Simulation summary

LDA predicts that PbSnSTe (space group C2/m) (+1% [010] uniaxial strain) has a volume of 27 Å³/atom.

Stillinger-Weber (force field) predicts that Cd3HgTe4 (space group P-43m) has a longitudinal speed of sound in a polycrystal of 3.235 km/s, a transverse speed of sound in a polycrystal of 1.696 km/s and an elastic Debye temperature of 174.5 K.

PBE gives Bi4O4SeTe (space group C2/m) (+3% [001] uniaxial strain) a longest distance from O to its first shell of neighbours of 2.429 Å and a mean transverse strain of -0.921 %.

vdW-DF-cx gives AgAlSeS (space group I212121) a formation energy of -0.7 eV/atom.

As measured, Ti (P63/mmc) has a shear modulus of 45 GPa and a Young's modulus of 107 GPa (in tension). PBEsol gives titanium (space group Fm-3m) a density of states within about 0.2 eV of the Fermi level of 1.638 states/eV per atom, a mean Fermi velocity of 3.572 10⁵ m/s, a shear modulus (Hill average) of 37.77 GPa, a Young's modulus (Hill average) of 102.3 GPa, an elastic constant C11 of 142.0 GPa and an elastic constant C12 of 104.9 GPa.

r2SCAN predicts that cadmium tin phosphide chalcopyrite has a volume of 26 Å³/atom.

PBE predicts that PtNi5 (space group Cmmm) (-2% [001] uniaxial strain) has a magnetic moment of 0.6 μB/atom.

PBE gives Mo3ReS8 (space group P-6m2) (external pressure of 0.5 GPa) a density of states within about 0.4 eV of the Fermi level of 0.255 states/eV per atom.

PBEsol gives Al3GaO6 (space group R3) (+2% (0001) biaxial strain) a strain normal to the (0001) plane of -1.109 %.

In experiments on BaVO3 (Pm-3m), a = 3.943 Å (295 K, Rietveld analysis of diffraction data). PBEsol gives BaVO3 (space group Pm-3m) a density of 6.536 g/cm³, a mean distance to the nearest neighbour of 2.120 Å, a lattice constant a of 3.915 Å and a mean distance from the V site to its 6 nearest neighbours of 1.958 Å.

PBEsol0 gives TlGeBrI2 (space group Cm) a calculated smallest direct gap of 1.992 eV.

PET-OMat-S (machine-learned potential) gives Pb6SeS2Te3 (space group P31m) a lowest optical phonon at the zone centre (negative if imaginary) of -40.62 cm⁻¹.

GFN1-xTB (tight binding) gives GeSi2N4 (space group R3m) (-3% [0001] uniaxial strain) a volume of 9 Å³/atom.

PBE gives Si8C7Ge (space group Pm) (+1.5% [001] uniaxial strain) a density of states within about 0.4 eV of the Fermi level of 0.085 states/eV per atom, an energy relative to the unstrained cell of 2.518 meV/atom and a uniaxial stress, positive in tension of 4.683 GPa.

r2SCAN gives GeScBiTe4 (space group Cccm) a density of 6.289 g/cm³, a mean distance to the nearest neighbour of 2.958 Å, a lattice constant a of 8.547 Å, a lattice constant b of 12.09 Å and a lattice constant c of 8.556 Å.

TPSS predicts that a freestanding sheet of indium monosulfide (uniaxial strain εyy = +0.75%, y in-plane and ⊥ shortest lattice vector) (remark: doubtful) has a hole mass (harmonic mean over directions) of 3.594 m_e.